DFT results

Q: What does r2SCAN+D3(BJ) give for enargite-type Cu3PS4 (-1.5% isotropic strain within the (010) plane)?
A: The atomic volume is 16.6 Å³ per atom.
Measurements on unstrained Cu3PS4 (Pmn21) find a volume of 17.52 Å³/atom (diffraction).

Task: estimate the r2SCAN meta-GGA result for Al3P2As (I-4m2).
Answer: a 3.919 Å, unit cell dimension c 16.60 Å, mass density 2.837 g/cm3 and mean nearest-neighbor separation 2.390 Å

Task: estimate the TPSS result for ordered W0.5Mo0.5Pt2 (P4/mmm) (uniaxially strained by +1.6% along [001]).
Answer: density of electronic states g(E) within roughly 0.2 eV on either side of the Fermi level 0.680 states/eV per atom and applied uniaxial stress (σ > 0 for tension) 4.868 GPa

Task: estimate the GGA-PBEsol result for Al4In2N5P (P3m1).
Answer: density of electronic states g(E) within roughly 0.4 eV on either side of the Fermi level 0.057 states/eV per atom, Hill shear modulus 57.84 GPa, VRH Young's modulus 153.1 GPa, elastic modulus C11 220.1 GPa, elastic modulus C12 98.35 GPa and elastic modulus C13 99.57 GPa

Q: What does HSE06+D3 give for PCl3 (P6_3) (under 0.5 GPa pressure)?
A: The theoretical VBM–CBM gap is 5.18 eV.

Q: What does HSE06 hybrid DFT give for PbRhRuO6 (P312) (under 8 GPa pressure)?
A: The largest atomic spin magnetic moment is 1.739 Bohr magnetons.

Q: What does SG4 give for CsN3 (R-3m)?
A: The lowest zone-center optical phonon frequency (negative if imaginary) is 89.89 cm⁻¹.

Q: What does r2SCAN+rVV10 give for Ni2AuAgSr2Si4 (C222)?
A: The density of electronic states g(E) within roughly 0.2 eV on either side of the Fermi level is 0.520 states/eV per atom.

Q: What does GGA-PBEsol give for Ba6STeSe4 (C2/m) (remark: without LO-TO splitting)?
A: The top zone-centre optical mode is 183 cm⁻¹.

Task: estimate the r2SCAN+D4 result for SrRaBr4 (R-3m).
Answer: static dielectric constant ε_0 7.8

Q: What does HISS give for Ta2Mn (P21/m)?
A: The lowest zone-center optical phonon frequency (negative if imaginary) is 78.46 cm⁻¹.

Q: What does AM05 give for Al3Mn4Ge (P4/mmm)?
A: The magnetic moment per atom is 0.78 μB per atom.

Task: estimate the r2SCAN meta-GGA result for ZnNiTi4 (P4/mmm).
Answer: phonon resistivity ρ_ph perpendicular to c at room temperature 38.25 μΩ·cm, ρ_c (phonon-limited, 300 K) 77.93 μΩ·cm, total EPC strength λ 0.444 and electronic MFP λ_e (T = 300 K) 3.442 nm

Task: estimate the BLYP result for Pt2Nb (I4/mmm).
Answer: density of electronic states g(E) within roughly 0.2 eV on either side of the Fermi level 0.522 states/eV per atom and mean Fermi velocity ⟨v_F⟩ 4.431 10⁵ m/s

Task: estimate the r2SCAN meta-GGA result for KN3 (P4/mmm).
Answer: atomic volume 17.1 Å³ per atom
In experiments on KN3 (I4/mcm), the volume is 16.62 Å³/atom (diffraction).

Task: estimate the GGA-PBEsol result for ordered EuSe0.25Te0.75 (R-3m).
Answer: spin polarization near the Fermi level 95.26 % and largest atomic spin magnetic moment 6.842 Bohr magnetons

Task: estimate the r2SCAN meta-GGA result for Ti3TaC2As2 (P3m1).
Answer: a 3.246 Å, unit cell dimension c 11.83 Å, mass density 7.670 g/cm3 and mean nearest-neighbor separation 2.293 Å

Task: estimate the SevenNet-l3i5+D3(BJ) (machine-learned potential) result for Ba2PSbO6 (Fm-3m).
Answer: ΔE_f -2.19 eV/atom

Task: estimate the HSE06 hybrid DFT result for HfTaNbMo3 (Cmm2) (on the lattice of TiTaNbMo3).
Answer: density of electronic states g(E) within roughly 0.2 eV on either side of the Fermi level 0.690 states/eV per atom

Q: What does LC-ωPBE give for ordered SnS0.2Se0.8 (I4/mmm)?
A: The theoretical VBM–CBM gap is 3.50 eV.

Q: What does r2SCAN meta-GGA give for Au2CaO4 (I4_1/a)?
A: The atomic volume is 13.0 Å³ per atom.
As measured, Au2CaO4 (I41/a) has a volume of 12.86 Å³/atom (diffraction).

Q: What does GGA-PBEsol give for LiAlS2 (I-42d)?
A: The theoretical smallest direct gap is 3.372 eV.

Task: estimate the rVV10 result for Sb4O2S2TeSe (Cm) (uniaxially strained by -2% along [010]).
Answer: lowest zone-center optical phonon frequency (negative if imaginary) 36.87 cm⁻¹

Task: estimate the r2SCAN meta-GGA result for AlInMgTe4 (I-4) (uniaxially strained by +2% along [100]).
Answer: atomic volume 34.5 Å³ per atom

Q: What does optB88-vdW give for ordered Hf0.5Ti0.5SeTe (P2/m) (uniaxially strained by +1% along [010])?
A: The density of electronic states g(E) within roughly 0.2 eV on either side of the Fermi level is 0.284 states/eV per atom, the strain-induced change in total energy is 0.552 meV per atom and the applied uniaxial stress (σ > 0 for tension) is 0.612 GPa.

Task: estimate the HSE06 hybrid DFT result for ordered AgGaS0.5Se1.5 (C2) (remark: without LO-TO splitting).
Answer: top zone-centre optical mode 340 cm⁻¹

Q: What does GGA-PBEsol give for In6PSb5 (C222) (shear strain of +4.5% between the [100] and [010] directions) (remark: without LO-TO splitting)?
A: The top zone-centre optical mode is 287 cm⁻¹.

Task: estimate the HSE06 hybrid DFT result for GaZn2Cd (P4/mmm).
Answer: atomic volume 18.3 Å³ per atom

Q: What does HSE06 hybrid DFT give for SrO2 (Pna21) (on the lattice of CaO2)?
A: The theoretical VBM–CBM gap is 5.66 eV.

Q: What does GGA-PBEsol give for chalcopyrite InAgSe2 (I-42d) (+0.5% isotropic strain within the (110) plane)?
A: The atomic volume is 27.4 Å³ per atom.
Experiment gives unstrained InAgSe2 (I-42d) a volume of 27.00 Å³/atom (diffraction).

Task: estimate the HSE06 hybrid DFT result for Zr3TaHf2N6 (R32) (remark: doubtful: it includes the strain energy of another functional's geometry).
Answer: ΔE_f -1.68 eV/atom

Q: What does PET-OMAD-S (machine-learned potential) give for BiCs2Rb (Fm-3m)?
A: The atomic volume is 47.8 Å³ per atom.